{"formula": "La2PdCuO6", "case": "(11-20)-cut slab, around 8 angstroms thick, outermost oxygen swapped out for selenium", "xc": "r2SCAN meta-GGA", "remark": "doubtful: a missing or small moment may come from starting with too little spin, or none", "theoretical energy band gap [eV]": 0.00}
{"formula": "stannite Cu2CdSiTe4", "sg": "I-42m", "case": "(100)-oriented surface, 9.1 Å thick film", "xc": "r2SCAN meta-GGA", "remark": "doubtful: the cells may differ in a second way, such as a distortion that only some of them made, so their differences needn't come from the stated change", "theoretical energy band gap [eV]": 0.64}
{"formula": "YAuAgIn", "sg": "F-43m", "case": "(110)-oriented surface, 7.3 Å thick film", "xc": "r2SCAN meta-GGA", "theoretical energy band gap [eV]": 0.00}
{"formula": "Pt2Ag3", "sg": "I4/mmm", "case": "(101)-oriented surface, 11.0 Å thick film", "xc": "HSE06 hybrid DFT", "theoretical energy band gap [eV]": 0.00}
{"formula": "Mo8C3P", "sg": "P422", "xc": "HSE06 hybrid DFT", "theoretical energy band gap [eV]": 0.00}
{"formula": "TaNi4Ga", "sg": "C2/m", "xc": "vdW-DF2", "theoretical energy band gap [eV]": 0.00}
{"formula": "KCaBr3", "sg": "R-3", "case": "(11-20)-oriented surface, 7.6 Å thick film", "xc": "HSE06 hybrid DFT", "theoretical energy band gap [eV]": 5.48}
{"formula": "TiV2Mn", "sg": "Immm", "case": "(100) surface, 5.8 Å film", "xc": "r2SCAN meta-GGA", "remark": "doubtful", "theoretical energy band gap [eV]": 0.00}
{"formula": "VTaC2", "case": "(100)-cut slab, around 13 angstroms thick, outermost vanadium swapped out for niobium", "xc": "r2SCAN meta-GGA", "theoretical energy band gap [eV]": 0.00}
{"formula": "Pb3CdSSe3", "sg": "P4mm", "xc": "HSE06 hybrid DFT", "theoretical energy band gap [eV]": 0.35}
{"formula": "YHfP2", "case": "(11-20)-cut slab, thickness t ≈ 8 Å (ordered-cell indices)", "xc": "DFT (PBEsol)", "theoretical energy band gap [eV]": 0.00}
{"formula": "Ta2MoN3", "sg": "Pmc2_1", "case": "(010)-oriented surface, 8.9 Å thick film", "xc": "HISS", "theoretical energy band gap [eV]": 0.00}
{"formula": "CsRb3Te2Cl8Br4", "sg": "P-4m2", "xc": "TM", "theoretical energy band gap [eV]": 2.36}
{"formula": "ScSe2", "sg": "P-1", "case": "sheet, 3 layers", "xc": "HSE06+D3", "theoretical energy band gap [eV]": 2.16}
{"formula": "SrGa6", "sg": "P4/nbm", "xc": "HSE06 hybrid DFT", "theoretical energy band gap [eV]": 0.00}
{"formula": "Td-WTe2", "case": "two-dimensional crystal, thickness of 2 layers", "xc": "r2SCAN meta-GGA", "theoretical energy band gap [eV]": 0.00, "experiment": "WTe2 (1T' monolayer, Pmn21): band gap = 0.06 eV (monolayer, film, doped, ARPES)"}
{"formula": "MgIn4Ga4", "sg": "I4/mmm", "case": "(001)-oriented surface, 9.4 Å thick film", "xc": "HSE06 hybrid DFT", "theoretical energy band gap [eV]": 0.00}
{"formula": "BaAu4As2", "sg": "C2/m", "case": "(100)-oriented surface, 12.0 Å thick film", "xc": "rVV10", "theoretical energy band gap [eV]": 0.00}
{"formula": "MgCuSb", "sg": "P6_3mc", "case": "(10-10)-oriented surface, 11.2 Å thick film", "xc": "HSE06 hybrid DFT", "theoretical energy band gap [eV]": 0.00}
{"formula": "SrSc4Zn5", "case": "(110)-cut slab, thickness ≈ 7 Å, indices referred to the ordered cell, Ba substituted for the outermost Sr", "xc": "HSE06 hybrid DFT", "theoretical energy band gap [eV]": 0.00}
{"formula": "ordered InAs0.4Sb0.6", "sg": "C2/m", "case": "(110)-oriented surface, 7.8 Å thick film", "xc": "HSE06 hybrid DFT", "theoretical energy band gap [eV]": 0.00, "experiment": "bulk InAs0.4Sb0.6 (alloy, F-43m): optical gap = 0.1 eV (298 K, approximate composition of gap minimum; may be raised by Moss-Burstein shift, optical absorption)"}
{"formula": "OsBiSe", "sg": "P21/c", "case": "(010) surface, 12.8 Å film", "xc": "HSE06 hybrid DFT", "theoretical energy band gap [eV]": 0.42}
{"formula": "VFeSb", "sg": "P6_3/mmc", "xc": "DFT (PBEsol)", "theoretical energy band gap [eV]": 0.00}
{"formula": "Sr3PbSb2O", "sg": "I4mm", "xc": "HSE06 hybrid DFT", "theoretical energy band gap [eV]": 1.17}
{"formula": "V2FeNiSn2", "sg": "I-42d", "xc": "DFT (PBEsol)", "theoretical energy band gap [eV]": 0.41}
{"formula": "ordered Hf0.75Ti0.25Se2", "sg": "P-3m1", "xc": "LAK", "theoretical energy band gap [eV]": 0.53}
{"formula": "SrNi2In2", "case": "(001)-cut slab, thickness ≈ 10 Å, indices referred to the ordered cell, Tl substituted for the outermost In", "xc": "HSE06 hybrid DFT", "theoretical energy band gap [eV]": 0.00}
{"formula": "AgPSe", "sg": "Pnma", "case": "(100)-oriented surface, 18.4 Å thick film", "xc": "r²SCAN+SOC", "theoretical energy band gap [eV]": 0.00}
{"formula": "TiBr2", "sg": "C2/m", "case": "sheet, 3 layers", "xc": "DFT-LDA", "theoretical energy band gap [eV]": 0.15}
{"formula": "BaN3Br", "sg": "P21/m", "xc": "HSE06 hybrid DFT", "theoretical energy band gap [eV]": 5.27}
{"formula": "Hf2Zr3N4", "sg": "P-3m1", "xc": "BEEF-vdW", "theoretical energy band gap [eV]": 0.00}
{"formula": "YWN3", "sg": "Ama2", "case": "(010)-oriented surface, 21.7 Å thick film", "xc": "HSE12", "theoretical energy band gap [eV]": 2.79}